Computed values

Task: estimate the rev-vdW-DF2 result for CdZn3S4 [No. 99].
Answer: volumetric mass density 4.291 g cm⁻³, average distance from each atom to its closest neighbor 2.447 Å, lattice parameter a 6.725 Å, c-axis lattice parameter 3.738 Å and average nearest-neighbor distance at the 4-coordinate Zn site 2.394 Å

Task: estimate the DFT-PBEsol result for VS2 [No. 136].
Answer: volumetric mass density 3.789 g cm⁻³, average distance from each atom to its closest neighbor 2.279 Å, lattice parameter a 5.672 Å, c-axis lattice parameter 3.135 Å and average nearest-neighbor distance at the 6-coordinate V site 2.305 Å

Q: What does DFT-PBEsol give for PtAuCu2Zn4 [No. 47]?
A: The volumetric mass density is 11.94 g cm⁻³, the average distance from each atom to its closest neighbor is 2.612 Å, the b-axis lattice constant is 5.518 Å, the c-axis lattice parameter is 5.549 Å and the average nearest-neighbor distance at the 12-coordinate Pt site is 2.700 Å.

Task: estimate the DFT-PBEsol result for InGaSb2 [F-43m].
Answer: volumetric mass density 5.622 g cm⁻³, average distance from each atom to its closest neighbor 2.705 Å and lattice parameter a 12.65 Å

Q: What does DFT-PBEsol give for LiGaTe2 [No. 123]?
A: The volumetric mass density is 5.739 g cm⁻³, the average distance from each atom to its closest neighbor is 3.071 Å, the lattice parameter a is 5.592 Å, the c-axis lattice parameter is 3.071 Å and the average nearest-neighbor distance at the 4-coordinate Li site is 3.130 Å.

Task: estimate the DFT-PBEsol result for Pd2MnPt3Ni2 [No. 65].
Answer: volumetric mass density 14.86 g cm⁻³, average distance from each atom to its closest neighbor 2.659 Å, lattice parameter a 7.613 Å, b-axis lattice constant 7.617 Å, c-axis lattice parameter 3.741 Å and average nearest-neighbor distance at the 12-coordinate Pd site 2.677 Å

Q: What does DFT-PBEsol give for TlAuO [No. 67]?
A: The volumetric mass density is 10.40 g cm⁻³, the average distance from each atom to its closest neighbor is 2.162 Å, the lattice parameter a is 6.706 Å, the b-axis lattice constant is 8.916 Å, the c-axis lattice parameter is 4.458 Å and the average nearest-neighbor distance at the 2-coordinate Tl site is 2.515 Å.

Task: estimate the PBE+D3(BJ) result for W3SnS8 [No. 187].
Answer: volumetric mass density 6.957 g cm⁻³, average distance from each atom to its closest neighbor 2.450 Å, lattice parameter a 3.256 Å, c-axis lattice parameter 24.09 Å and average nearest-neighbor distance at the 6-coordinate Sn site 2.513 Å

Q: What does DFT-PBE give for In3Ga2AlN6 [No. 8]?
A: The volumetric mass density is 6.059 g cm⁻³, the average distance from each atom to its closest neighbor is 2.001 Å, the lattice parameter a is 12.44 Å, the b-axis lattice constant is 3.369 Å, the c-axis lattice parameter is 8.061 Å and the angle β between the conventional lattice vectors a and c is 105.1 °.

Task: estimate the rev-vdW-DF2 result for Re4S2SeTe5 [No. 6].
Answer: volumetric mass density 9.389 g cm⁻³, average distance from each atom to its closest neighbor 2.531 Å, lattice parameter a 6.146 Å, b-axis lattice constant 3.241 Å, c-axis lattice parameter 13.55 Å and angle β between the conventional lattice vectors a and c 90.47 °

Q: What does rev-vdW-DF2 give for InCl [No. 139]?
A: The volumetric mass density is 3.715 g cm⁻³, the average distance from each atom to its closest neighbor is 2.888 Å, the lattice parameter a is 4.370 Å, the c-axis lattice parameter is 14.07 Å and the average nearest-neighbor distance at the 2-coordinate In site is 3.009 Å.
Experiment gives InCl (P213) a density of 4.2 g/cm³.

Q: What does DFT-r2SCAN give for Sr2SnFeO6 [No. 225] (remark: doubtful)?
A: The volumetric mass density is 5.967 g cm⁻³, the average distance from each atom to its closest neighbor is 2.109 Å, the lattice parameter a is 7.917 Å and the average nearest-neighbor distance at the 6-coordinate Sn site is 2.037 Å.

Task: estimate the DFT-PBEsol result for zinc-blende HgSe [F-43m].
Answer: volumetric mass density 7.998 g cm⁻³, average distance from each atom to its closest neighbor 2.661 Å, lattice parameter a 6.146 Å and smallest separation between any mercury atom and another atom 2.661 Å
When it is measured, the density is 8.25 g/cm³ (300 K) and a = 6.085 Å.

Q: What does DFT-PBEsol give for bcc Au?
A: The volumetric mass density is 18.90 g cm⁻³ and the lattice parameter a is 3.259 Å.
As measured, Au (Fm-3m) has a density of 19.3 g/cm³ (pure).

Task: estimate the DFT (LDA) result for rock-salt BaTe.
Answer: volumetric mass density 5.355 g cm⁻³, average distance from each atom to its closest neighbor 3.450 Å, lattice parameter a 6.901 Å and average nearest-neighbor distance at the 6-coordinate Te site 3.450 Å
In experiments on it, the density is 5.13 g/cm³ (298 K) and a = 6.99 Å (powder, X-ray diffraction).

Task: estimate the DFT-PBEsol result for Y2NClI2 [No. 115].
Answer: volumetric mass density 5.274 g cm⁻³, average distance from each atom to its closest neighbor 2.838 Å, lattice parameter a 4.757 Å, c-axis lattice parameter 6.694 Å and average nearest-neighbor distance at the 4-coordinate Y site 2.625 Å

Task: estimate the DFT-PBEsol result for LiAgSe [No. 129].
Answer: volumetric mass density 6.213 g cm⁻³, average distance from each atom to its closest neighbor 2.595 Å, lattice parameter a 3.983 Å, c-axis lattice parameter 6.531 Å and average nearest-neighbor distance at the 9-coordinate Se site 2.717 Å

Task: estimate the DFT-PBEsol result for In5Sc3N8 [No. 16].
Answer: volumetric mass density 5.678 g cm⁻³, average distance from each atom to its closest neighbor 2.114 Å, lattice parameter a 4.900 Å, b-axis lattice constant 4.955 Å and c-axis lattice parameter 9.889 Å

Q: What does DFT-PBE give for KAgBrI [No. 160]?
A: The volumetric mass density is 4.342 g cm⁻³, the average distance from each atom to its closest neighbor is 3.099 Å, the lattice parameter a is 4.601 Å, the c-axis lattice parameter is 22.14 Å and the average nearest-neighbor distance at the 6-coordinate K site is 3.414 Å.

Q: What does DFT-PBE give for In2GaSbAs2 [No. 44]?
A: The volumetric mass density is 5.329 g cm⁻³, the average distance from each atom to its closest neighbor is 2.590 Å, the lattice parameter a is 4.382 Å, the b-axis lattice constant is 13.07 Å, the c-axis lattice parameter is 6.211 Å and the average nearest-neighbor distance at the 4-coordinate Sb site is 2.771 Å.

Task: estimate the DFT (LDA) result for In3Al3NSb5 [No. 156].
Answer: volumetric mass density 5.179 g cm⁻³, average distance from each atom to its closest neighbor 2.559 Å, lattice parameter a 4.274 Å, c-axis lattice parameter 21.24 Å and average nearest-neighbor distance at the 4-coordinate N site 2.398 Å

Q: What does DFT-r2SCAN give for HfSiO4 [No. 166]?
A: The volumetric mass density is 8.113 g cm⁻³, the average distance from each atom to its closest neighbor is 1.942 Å, the lattice parameter a is 3.530 Å, the c-axis lattice parameter is 15.39 Å and the average nearest-neighbor distance at the 8-coordinate Si site is 2.016 Å.
When HfSiO4 (hafnon, zircon type, I41/amd) is measured, the density is 7 g/cm³.

Q: What does DFT-PBEsol give for SbGaAs2 [No. 8]?
A: The volumetric mass density is 5.618 g cm⁻³, the average distance from each atom to its closest neighbor is 2.509 Å, the lattice parameter a is 16.58 Å, the b-axis lattice constant is 3.999 Å, the c-axis lattice parameter is 9.994 Å and the angle β between the conventional lattice vectors a and c is 114.0 °.

Q: What does DFT-PBE give for Hf2ZrCN2 [No. 12] (Immm-type ordering)?
A: The volumetric mass density is 11.14 g cm⁻³ and the average distance from each atom to its closest neighbor is 2.288 Å.

Q: What does DFT-PBE give for HfZr3O8 [Pmm2]?
A: The volumetric mass density is 6.168 g cm⁻³, the average distance from each atom to its closest neighbor is 2.110 Å, the lattice parameter a is 6.924 Å, the b-axis lattice constant is 6.924 Å and the c-axis lattice parameter is 6.515 Å.

Task: estimate the DFT-PBEsol result for rock-salt MgSe.
Answer: volumetric mass density 4.243 g cm⁻³, average distance from each atom to its closest neighbor 2.724 Å, lattice parameter a 5.448 Å and average nearest-neighbor distance at the 6-coordinate Mg site 2.724 Å
Experiment gives MgSe (Fm-3m) a density of 4.21 g/cm³ (rock salt) and a = 5.462 Å (rock salt).

Task: estimate the DFT-PBEsol result for Sr2HfZrO6 [No. 12].
Answer: volumetric mass density 6.601 g cm⁻³, average distance from each atom to its closest neighbor 2.158 Å, lattice parameter a 9.973 Å, b-axis lattice constant 5.782 Å, c-axis lattice parameter 5.800 Å and angle β between the conventional lattice vectors a and c 125.5 °

Task: estimate the DFT-PBE result for zinc-blende ZnSe [F-43m] (+0.5% biaxial strain in the (001) plane).
Answer: volumetric mass density 5.071 g cm⁻³, average distance from each atom to its closest neighbor 2.485 Å, minimum distance from Se to its nearest neighbors 2.485 Å and distance from selenium to the furthest atom in its first coordination sphere 2.485 Å
When unstrained ZnSe (F-43m) is measured, the density is 5.27 g/cm³ (300 K).

Q: What does DFT-PBE give for GeSi2O6 [No. 5]?
A: The volumetric mass density is 3.043 g cm⁻³, the average distance from each atom to its closest neighbor is 1.645 Å, the lattice parameter a is 8.806 Å, the b-axis lattice constant is 4.999 Å, the c-axis lattice parameter is 5.573 Å and the angle β between the conventional lattice vectors a and c is 90.66 °.

Task: estimate the PBE+D3(BJ) result for SiO2 [No. 62] (8 GPa).
Answer: volumetric mass density 3.460 g cm⁻³, average distance from each atom to its closest neighbor 1.661 Å and smallest separation between any silicon atom and another atom 1.625 Å
Measurements on SiO2 (amorphous, fused quartz fiber) at ambient pressure find a density of 2.2 g/cm³.

Q: What does DFT-PBEsol give for In [C2/m]?
A: The volumetric mass density is 7.403 g cm⁻³, the average distance from each atom to its closest neighbor is 3.127 Å, the lattice parameter a is 3.353 Å, the b-axis lattice constant is 5.515 Å, the c-axis lattice parameter is 3.127 Å and the angle β between the conventional lattice vectors a and c is 117.0 °.
Measurements on In (distorted ccp, I4/mmm) find a density of 7.31 g/cm³.

Q: What does DFT-PBEsol give for PbNbO3 [No. 87]?
A: The volumetric mass density is 7.573 g cm⁻³, the average distance from each atom to its closest neighbor is 1.984 Å, the lattice parameter a is 12.22 Å, the c-axis lattice parameter is 4.090 Å and the average nearest-neighbor distance at the 4-coordinate Nb site is 1.976 Å.